Computed values

crystal, space group, case, functional, remark, result, experiment
InSrN, "P4/nmm, #129", -, LDA, -, E_form -0.90 eV per atom, -
epsilon-dititanium nitride, "P4₂/mnm, #136", biaxially strained by +2.4% in the (100) plane, HSE06, "doubtful: the k-mesh, or the interpolation on it, may be too coarse", N(E) within ~0.2 eV of E_F 0.361 states/eV per atom, -
MoVSi₃C₅, "P3m1, #156", -, r2SCAN, -, E_form -0.07 eV per atom, -
chromium gallium carbide MAX phase, -, -, PBEsol, -, N(E) within ~0.2 eV of E_F 0.819 states/eV per atom; Voigt–Reuss–Hill shear modulus 130.7 GPa; Young's modulus E in the Hill approximation 322.8 GPa; c11 355.5 GPa; c12 91.54 GPa; c13 142.5 GPa, -
Fe₂AsI, "R3m, #160", -, MACE-MPA-0 (machine-learned potential), -, E_form 0.14 eV per atom, -
ReTiS₄, "P-3m1, #164", -, LDA, -, N(E) within ~0.4 eV of E_F 0.633 states/eV per atom; largest atomic spin magnetic moment 0.000 Bohr magnetons, -
PtFeBaP₂, "F222, #22", uniaxial strain ε = -3% along [110], r2SCAN, -, magnetic moment per atom 0.00 μB per atom, -
ordered PbS₀.₂₅Te₀.₇₅, "R-3m, #166", biaxially strained by -1.5% in the (0001) plane, GFN1-xTB (tight binding), -, elastic strain energy 3.192 meV/atom; mean in-plane stress σ_∥ (positive = tensile) -1.189 GPa, -
Y3Ir, Cmcm, at 6 GPa, r2SCAN, -, a-axis length 3.843 Å; unit-cell parameter b 11.72 Å; c-axis length 8.839 Å; calculated density 7.653 g/cc; average nearest-neighbor distance ⟨d_NN⟩ 2.842 Å; minimum first-shell distance around Y 2.826 Å, -
ordered HfSe₁.₂₅S₀.₇₅, "Pm, #6", "ordered, space group Pm, 54% unlike pairs", HSE06+D3, -, calculated E_g^dir 1.217 eV, -
ZnCuRuMg, "Pmmm, #47", -, PET-MAD-S 1.6 (machine-learned potential), -, mean atomic volume 13.6 A^3/atom, -
Mn2AgAl3, P4/mmm, -1.5% uniaxial strain along [001], PET-OMat-S (machine-learned potential), -, mean atomic volume 14.2 A^3/atom, -
NbMoSi2C4, P3m1, -, PET-OMat-S (machine-learned potential), -, mean atomic volume 12.0 A^3/atom, -
Ga₂Cu₂SeTe₃, "Amm2, #38", -, PET-MAD-S 1.6 (machine-learned potential), -, E_form -0.34 eV per atom, -
C₈H₇NO₂, "P2₁, #4", -, PET-MAD-S 1.6+D3(BJ) (machine-learned potential), -, mean atomic volume 9.5 A^3/atom, "volume 9.86 Å³/atom (110 K, diffraction)"
Ni₂Co₃CuTa₂, "Cmmm, #65", -, HSE06, without LO-TO splitting, highest Γ-point phonon frequency 291 1/cm, -
IrPtBaGe₂, "I-4m2, #119", -, optB88-vdW, -, N(E) within ~0.2 eV of E_F 0.440 states/eV per atom, -
CdNaCl₃, "R-3, #148", -, HLE17, -, CBM effective mass 0.58 m_e, -
AlHgCsCl₆, "P312, #149", -, evGW@r²SCAN, -, calculated E_g^dir 6.179 eV, -
NiAu₇, "I4/mmm, #139", -, HSE06, -, E_form 0.07 eV per atom, -
4H hexagonal elemental silver, -, [1-100]–[11-20] shear strain: +1.5%, LDA, -, N(E) within ~0.2 eV of E_F 0.271 states/eV per atom; mean carrier speed at the Fermi energy 13.98 10⁵ m/s, -
NbHfSrNaO₆, "P4₂/mmc, #131", -, PBEsol, -, E_form -3.04 eV per atom, -
MnZn₂O₃, "P-3m1, #164", -, PBEsol, -, magnetic moment per atom 0.83 μB per atom, -
Bi₂CdBa₂, "Cmc2₁, #36", -, PET-OMat-S (machine-learned potential), -, E_form -0.74 eV per atom, -
PbGe₂Br₆, "C2/m, #12", -, LDA, -, strong optical absorption onset E_onset at 10 μm⁻¹ 3.081 eV; reflectivity R(λ = 589 nm) 23.66 %; index of refraction at 589 nm 2.894; extinction coefficient at 589 nm 0.007; index of refraction at 193 nm 0.656; extinction coefficient at 193 nm 1.911, -
Bi3As5Te6, Pm, -2% biaxial strain in the (001) plane, PBEsol, -, mean atomic volume 27.8 A^3/atom, -
LaBr₃ (lanthanum(III) bromide), "Cmcm, #63", -, r²SCAN+D3(BJ), -, calculated E_g^dir 3.449 eV, "LaBr3 (P63/m): optical gap 5.4 eV (10 K, synchrotron luminescence excitation spectra)"
MgAg2GeTe4, Ama2, -, evGW0@r²SCAN, -, calculated band gap E_g 0.67 eV, -
ZrMnZn3Hg, R3m, +1.6% uniaxial strain along [0001], PBEsol, -, magnetic moment per atom 0.22 μB per atom, -
ordered CdSe₀.₅Te₀.₅, "Pmmn, #59", -, rev-vdW-DF2, -, mean atomic volume 25.8 A^3/atom, -
PtHf₂Se₆, "R-3, #148", -, GLLB-SC, -, CBM effective mass 0.62 m_e, -
Ga6PAs5, Cm, -3% biaxial strain in the (010) plane, GFN1-xTB (tight binding), -, elastic strain energy 15.06 meV/atom; mean in-plane stress σ_∥ (positive = tensile) -3.544 GPa, -